Calculated properties

Task: estimate the r²SCAN+SOC result for Pb substituting for Ge (next to 2 Ge, 4 Mo and 5 Ti) in Ti4Mo2Ge5 [C2/c] (1 in 20).
Answer: density of states within about 0.4 eV of the Fermi level 0.593 states/eV per atom

Q: What does r2SCAN meta-GGA give for RhAsP [P21/c]?
A: The onset of strong absorption (10 per μm) is 1.219 eV, the reflectance at 589 nm is 47.26 %, the refractive index at 589 nm is 4.900, the extinction coefficient at 589 nm is 1.533, the refractive index at 193 nm is 1.567 and the extinction coefficient at 193 nm is 2.334.

Task: estimate the DD-RSH-CAM result for Pb7F12Cl2 [P-6].
Answer: calculated widest gap near the Fermi level 6.622 eV and calculated gap between filled and empty levels 6.622 eV

Experimentally, Nb2O5 (P2/m) has a shear modulus of 58.5 GPa (polycrystal, 295 K, sonic resonance) and a Young's modulus of 154.5 GPa (polycrystal, 295 K, sonic resonance).
Task: estimate the PET-OMat-S (machine-learned potential) result for diniobium pentoxide [C2/m] (remark: doubtful: a label or description may not fit the structure that was computed).
Answer: shear modulus (Hill average) 18.62 GPa and Young's modulus (Hill average) 50.34 GPa